Computed values

LiAuO2 (C2/m) | DFT-HSE06 | computed energy gap: 2.97 eV
BaMg2F6 (Fd-3m) | DD-r²SCANH with spin-orbit coupling | computed energy gap: 11.68 eV
Eu5Nb4O16(AsO4) (C2/c) | DFT-r2SCAN | computed energy gap: 0.43 eV
CaRh2O4 (Pnma) | DFT-HSE06 | computed energy gap: 2.75 eV
B2 NdCd | DFT-r2SCAN (remark: 4f levels left out) | computed energy gap: 0.00 eV
Mn2CoGa (P4_122) | DFT-r2SCAN | computed energy gap: 0.00 eV; vs measured: Mn2CoGa (F-43m): band gap 0 eV (metallic, no gap)
ThZrO4 (P21/c) | DFT-r2SCAN | computed energy gap: 4.21 eV
Ag2Te4IBr (C2) | DFT-HSE06 | computed energy gap: 1.58 eV